HSE06 hybrid DFT run on Mg2Zn2SeTe3 [#115] finished: cell volume per atom = 29.7 Å3/atom
r2SCAN+rVV10 run on Sn3O4 [P21/c], +2% uniaxial strain along [001] finished: cell volume per atom = 16.2 Å3/atom
PET-OMAD-S (machine-learned potential) run on scandium monotelluride (ScTe) [#129] finished: cell volume per atom = 24.0 Å3/atom; vs observed: ScTe (P63/mmc): volume = 24.71 Å³/atom (293 K, diffraction)
SCAN+rVV10 run on HfMoSe2Te2 [#164] finished: cell volume per atom = 24.9 Å3/atom
PET-OMat-S+D3(BJ) (machine-learned potential) run on Li2CdGeSe2Te2 [Fmm2] finished: cell volume per atom = 26.7 Å3/atom
r2SCAN+rVV10 run on barium iron tantalate (Ba2FeTaO6) [#225] (remark: not the ground state) finished: cell volume per atom = 13.2 Å3/atom
DFT (PBEsol) run on cadmium cyanamide (CdCN2) [#166] finished: cell volume per atom = 13.1 Å3/atom; vs observed: volume = 13.10 Å³/atom (diffraction)
r2SCAN meta-GGA run on MnNbPt2 [#123] finished: cell volume per atom = 15.2 Å3/atom
r2SCAN+D3(BJ)-ATM run on W5Nb4 [C2/m] finished: cell volume per atom = 16.6 Å3/atom
BEEF-vdW run on wolframite-type indium vanadate [#13] finished: cell volume per atom = 11.5 Å3/atom; vs observed: InVO4 (Cmcm): volume = 13.53 Å³/atom (diffraction)
MACE-MPA-0 (machine-learned potential) run on Sc2WC2 [#15] finished: cell volume per atom = 13.7 Å3/atom
DFT (PBEsol) run on MgIrAgAl [#216] finished: cell volume per atom = 15.0 Å3/atom
r2SCAN meta-GGA run on Ta4Pd5Au [#65] finished: cell volume per atom = 16.1 Å3/atom
DFT (PBEsol) run on Be5Pt [F-43m] finished: cell volume per atom = 8.7 Å3/atom
DFT (PBEsol) run on Zr2Ag2GaAl [#187] finished: cell volume per atom = 17.9 Å3/atom
DFT-LDA run on LaNiGe2 [#166] finished: cell volume per atom = 18.5 Å3/atom
HSE06 hybrid DFT run on InGa2AlSb4 [#38], (100) biaxial strain, ε = -1% finished: cell volume per atom = 30.1 Å3/atom
DFT (PBEsol) run on MnPd2In [Fm-3m], +1.5% biaxial strain in the (001) plane finished: cell volume per atom = 15.7 Å3/atom
r2SCAN meta-GGA run on hexagonal sodium antimonide [#194] finished: cell volume per atom = 29.2 Å3/atom; vs observed: volume = 29.48 Å³/atom (diffraction)
DFT (PBEsol) run on wurtzite boron phosphide, +2% [11-20] uniaxial strain finished: cell volume per atom = 11.7 Å3/atom; vs observed: unstrained BP (F-43m): volume = 11.68 Å³/atom (diffraction)
r2SCAN+SOC run on In4GaP4Sb [Imm2] finished: cell volume per atom = 26.2 Å3/atom
PET-OMat-S (machine-learned potential) run on lithium peroxide (LiO) [#136] finished: cell volume per atom = 9.9 Å3/atom; vs observed: LiO (P63/mmc): volume = 8.37 Å³/atom (diffraction)
DFT (PBEsol) run on MgNi2Sb [#71] finished: cell volume per atom = 14.1 Å3/atom; vs observed: MgNi2Sb (Fm-3m): volume = 13.84 Å³/atom (diffraction)
PET-OMAD-S (machine-learned potential) run on Sc2InAl2N5 [#166], pressurized to 12 GPa finished: cell volume per atom = 9.8 Å3/atom
r2SCAN+SOC run on In5N2P2As [#160] finished: cell volume per atom = 21.9 Å3/atom
AM05 run on BaLa2Ag [P4mm] finished: cell volume per atom = 34.6 Å3/atom
r2SCAN meta-GGA run on GaAlAs2 [#12] finished: cell volume per atom = 23.4 Å3/atom
PET-OMat-S (machine-learned potential) run on WCo8 [#139] finished: cell volume per atom = 11.2 Å3/atom
SG4 run on NbRhCo2 [P4/mmm] finished: cell volume per atom = 12.5 Å3/atom
DFT (PBEsol) run on RuPtAl2 [#123] finished: cell volume per atom = 13.5 Å3/atom
DFT (PBEsol) run on LaWN2 [#123] finished: cell volume per atom = 14.0 Å3/atom
r2SCAN meta-GGA run on Al3BSb4 [#38] finished: cell volume per atom = 26.6 Å3/atom